Simulation summary

DFT (PBEsol) gives a (111) slab of palladium in #225 (4.5 Å thick film) a work function Φ of 5.38 eV. When it is measured, the work function is 5.55 eV ((111) face).
DFT (PBE) predicts that a (101) slab of tetrataenite (FeNi) (16.5 Å thick film) has a work function Φ of 4.87 eV.
DFT (PBEsol) gives the (010) surface of Zr3CN2 in Immm (9.2 Å film) a work function Φ of 2.58 eV.
DFT (PBE) gives a (101) slab of L10 PtCo in #123 (13.1 Å thick film) a work function Φ of 5.18 eV.
DFT-LDA gives a (100) slab of Pt₂GeSi in #51 (4.9 Å thick film) a work function Φ of 5.10 eV.
DFT-LDA gives B_Ge in a sheet of GeBiSbTe₄ (1-in-4 replacement) (remark: doubtful) a work function Φ of 4.66 eV.
DFT (PBE) predicts that a (100) slab of GeC₃ in #44 (4.2 Å thick film) has a work function Φ of 4.88 eV.
PBEsol+D3 predicts that a 2D slab of Sn₃Ge₃H₂ has a work function Φ of 4.32 eV.
r²SCAN+rVV10 predicts that a (110) slab of CsCl-type TiRu (6.5 Å thick film) has a work function Φ of 4.73 eV.
DFT (PBE) gives the (100) surface of MoP2 in C2/m (3.7 Å film) a work function Φ of 4.63 eV.
PW91 gives the (010) surface of IrCuGe2 in Pnnm (6.6 Å film) a work function Φ of 4.34 eV.
rev-vdW-DF2 predicts that a 2D slab of manganese phosphorus triselenide in #148 (2 layers thick) (remark: not the ground state) has a work function Φ of 5.02 eV.
DFT (PBEsol) predicts that a (11-20) slab of NbTaN in #156 (4.6 Å thick film) has a work function Φ of 3.58 eV.
DFT-LDA gives the (11-20) surface of L11 CuNi in R-3m (7.4 Å film) a work function Φ of 4.85 eV.
DFT (PBE) predicts that a (001) slab of monoclinic Cr₃Te₄ (6.1 Å thick film) has a work function Φ of 4.78 eV. When Cr3Te4 (C2/m) is measured, the work function is 5.49 eV (film, 7 nm, synchrotron photoemission).
DFT (PBEsol) predicts that a (11-20) slab of SnPdAg₂ in #156 (9.2 Å thick film) has a work function Φ of 4.37 eV.
DFT (PBE) predicts that a (110) slab of γ-titanium aluminide in #123 (14.0 Å thick film) has a work function Φ of 4.05 eV.
AM05 gives a (100) slab of monoclinic tungsten diphosphide (14.8 Å thick film) a work function Φ of 4.57 eV.
DFT (PBEsol) gives a (001) slab of NiPdGe in #129 (18.6 Å thick film) a work function Φ of 4.41 eV.
DFT (PBE) gives a (100) slab of NbTi₂N₃ in #12 (19.4 Å thick film) a work function Φ of 2.96 eV.
PW91 predicts that the (110) surface of TaVC2 in P4/mmm (10.8 Å film) has a work function Φ of 3.91 eV.
r²SCAN+D3(BJ) predicts that a 2D slab of 1T-tantalum disulfide (5 layers thick) has a work function Φ of 5.13 eV. Experiment gives TaS2 (P-3m1) a work function of 5.2 eV.
r²SCAN+rVV10 predicts that a (11-20) slab of NiCo in #166 (3.7 Å thick film) has a work function Φ of 4.43 eV.
DFT (PBE) gives a (110) slab of Mo₆C₅ in #12 (4.4 Å thick film) a work function Φ of 3.95 eV.